| formula | space group | method | result | experiment |
|---|---|---|---|---|
| Na₂MgSnTe₄ | #7 | hybrid DFT (HSE06) | computed lowest direct bandgap 1.54 eV | - |
| AlSeBr | Pmn21 | r2SCAN+rVV10 | calculated density 3.73 g/cm3; E_hull (compound itself excluded from the hull) -22 meV per atom; cohesive energy of the solid 3.77 eV atom⁻¹ | AlSeBr (monoclinic, P21/m): density = 2.98 g/cm³ |
| CaLa₃ON₃ | #217 | G0W0 from r2SCAN | lowest direct QP gap from one-shot GW starting from r2SCAN 1.32 eV; minimum direct gap minus fundamental gap from G0W0 on top of r2SCAN 0.00 eV | - |
| C₃N₄ | #121 | hybrid DFT (HSE06) | computed lowest direct bandgap 4.31 eV | - |
| ordered In₀.₅Al₀.₅S | #15 | r2SCAN+rVV10 | volume 24.5 Å^3/atom | - |
| LiPt₂Cu | #166 | DFT (r2SCAN) | volume 13.7 Å^3/atom | - |
| AgHgGaSe₃ | #20 | DD-r2SCANH with spin-orbit coupling | DD-r2SCANH minimum direct gap minus fundamental gap 0.03 eV | - |
| SrCoO₂ | #69 | hybrid DFT (HSE06) | computed lowest direct bandgap 2.73 eV | - |
| Lu₂ScIr₃ | #164 | PBEsol, harmonic | lowest zone-centre optic phonon wavenumber calculated with PBEsol (negative when imaginary) 102 cm⁻¹; highest zone-centre vibrational frequency in PBEsol neglecting LO–TO splitting 230 cm⁻¹; PBEsol-calculated frequency of the lowest-lying cell-doubling phonon (negative for an unstable mode) 53 cm⁻¹; GGA-PBEsol frequency of the leading phonon instability (negative, 0 if absent) 0 cm⁻¹; upper edge of the PBEsol phonon spectrum 257 cm⁻¹; centroid of the PBEsol phonon density of states 134 cm⁻¹ | - |
| RbIClF | Cm | hybrid DFT (HSE06) | computed lowest direct bandgap 3.73 eV | - |
| perovskite KCuF₃ | #140 | PBEsol+U | static dielectric constant κ 8.6 | - |
| ZrCuSb | P63/mmc | DFT (r2SCAN) | computed band-gap energy 0.00 eV | - |
| MAX-phase Sc₂GaC | - | r2SCAN+rVV10 | calculated density 4.17 g/cm3; E_hull (compound itself excluded from the hull) 75 meV per atom; cohesive energy of the solid 5.43 eV atom⁻¹; Fermi-level density of states 0.60 per eV per atom | - |
| LiRhAs | #62 | DFT (r2SCAN) | lowest optical phonon frequency 72 cm⁻¹; highest zone-centre vibrational wavenumber excluding the longitudinal-optical (LO) shift 350 cm⁻¹; phonon ω_rms 223 cm⁻¹ | - |
| Cs₂CeCl₆ | #164 | r2SCAN+rVV10 | volume 31.7 Å^3/atom | volume = 32.48 Å³/atom (diffraction) |
| Ba₂PdTe | #166 | r2SCAN+rVV10 | static dielectric constant κ 15.9 | - |